formula & theory & volume [Å³ per atom] & observed \\
\hline
θ-Al2O3 & PET-OMAD-S (machine-learned potential) & 9.4 & volume 9.37 Å³/atom (diffraction) \\